Calculated properties

monoclinic hafnium(IV) oxide (P21/c), under +1.5% shear between [010] and [001] by rSCAN -> calculated smallest valence-to-conduction band gap at the same k-point 4.688 eV; vs measured: unstrained HfO2 (monoclinic, P21/c): smallest direct gap 5.61 eV (powder, 300 K, diffuse reflectance)
carbon dioxide (Pnma) by DD-RSH-CAM -> calculated smallest valence-to-conduction band gap at the same k-point 12.41 eV